RuIr2Co (C2/m) by PBE => shortest Ir nearest-neighbour distance 2.645 Å, longest Ir bond length in the first coordination shell 2.698 Å
monoclinic GaGeSiO6 (P2) by MACE-MPA-0 (machine-learned potential) => volume 16.7 Å^3/atom
Sr2CaMoO6 (Fm-3m) by SCAN (remark: doubtful: it includes the strain energy of another functional's geometry) => heat of formation -2.93 eV atom⁻¹
InSe, sheet by PBE (remark: without LO-TO splitting) => highest-frequency Γ mode without LO–TO splitting 217 cm^-1
Cu6S5Se (P3m1) by PBEsol => heat of formation -0.19 eV atom⁻¹
TaMo7N8 (P3m1) by MACE-MPA-0 (machine-learned potential) => heat of formation -0.45 eV atom⁻¹
cubic Ir3Ge7 (Im-3m), +1% axial strain in the [001] direction by PBEsol => calculated band-gap energy 0.00 eV; vs experiment: unstrained Ir3Ge7 (Im-3m): band gap 0 eV (a metal, no gap)
orthorhombic Sc2HfGeO7 (Cmc21) by PBEsol (remark: doubtful: it includes the strain energy of another functional's geometry) => heat of formation -2.88 eV atom⁻¹
hexagonal NiAg (P-6m2) by LDA (remark: doubtful: it includes the strain energy of another functional's geometry) => heat of formation 0.33 eV atom⁻¹
monoclinic LuSbPNF2 (Pm), ε_biax = +0.8% in the (010) plane by PET-OMat-S (machine-learned potential) => E(ε) − E(0) 0.987 meV/atom, direction-averaged in-plane stress σip (positive for tension) 1.008 GPa
C15 CaPd2, at a pressure of 8 GPa by r²SCAN => DOS within ~0.2 eV of EF 0.492 states/eV per atom, melting temperature Tm 1858 K; vs experiment: CaPd2 (Fd-3m) at ambient pressure: melting point 1573 K
SbVSe4, 2D sheet, uniaxial ΔL/L0 = -1.6% along the in-plane direction orthogonal to a shortest lattice vector by MACE-MPA-0 (machine-learned potential) => E(ε) − E(0) 1.442 meV/atom, σ2D (uniaxial, tensile positive) -0.715 N/m
cubic SrTiO3 (Pm-3m), at 20 GPa by PBEsol => wavenumber of the lowest-lying optical phonon at the Brillouin zone centre (negative if imaginary) 149.3 cm^-1, ε∞ (isotropic average) 6.237, directionally averaged long-wavelength refractive index 2.498, refractive index difference ne − no 0.000; vs experiment: SrTiO3 (Pm-3m) at ambient pressure: electronic permittivity 6.1 (from refractive index squared), refractive index 2.264 (at 2000 nm, minimum deviation in a prism); SrTiO3 (phase not stated) at ambient pressure: size of the birefringence 0.0024 (single crystal, fully 18O-substituted, approximate low-temperature maximum, under 1.40 kV/cm along [110], rotating analyzer)
monoclinic Ti4CN3 (C2/m) by PBEsol => shortest N nearest-neighbour distance 2.109 Å, longest N bond length in the first coordination shell 2.128 Å
wurtzite CdTe by vdW-DF-cx => volume 34.3 Å^3/atom; vs experiment: CdTe (F-43m): volume 34.01 Å³/atom (diffraction)
InGaSb2 (P3m1), +4.5% shear strain between [11-20] and [1-100] by r²SCAN => wavenumber of the lowest-lying optical phonon at the Brillouin zone centre (negative if imaginary) 33.88 cm^-1